| Formula | Space group | Method | Bulk modulus [GPa] | lab value |
|---|---|---|---|---|
| Sr15LaBi12Br4 | No. 229 | r2SCAN+rVV10 | 32 | - |
| BaZrPo3 | No. 62 | r2SCAN+rVV10 | 36 | - |
| KMgHF2 | No. 51 | r2SCAN+rVV10 | 62 | - |
| CaMg2Hg6 | No. 164 | DFT-PBEsol | 52 | - |
| Fe7Ni3 | No. 12 | DFT-r2SCAN | 186 | - |
| Be4TeSe3 | P-43m | DFT-r2SCAN | 73 | - |
| FeAl | P4/mmm | DFT-r2SCAN | 110 | FeAl (Pm-3m): bulk modulus = 152 GPa |
| Na4SnO4 | P-1 | DFT-r2SCAN | 54 | - |
| Ta2IrB2 | P4/mbm | DFT-r2SCAN | 314 | - |
| V3Si2O8 | No. 7 | r2SCAN+U | 186 | - |
| Mn17Fe12 | I-43m | DFT-r2SCAN | 95 | - |
| MgSiAs2 | No. 112 | DFT-r2SCAN | 65 | - |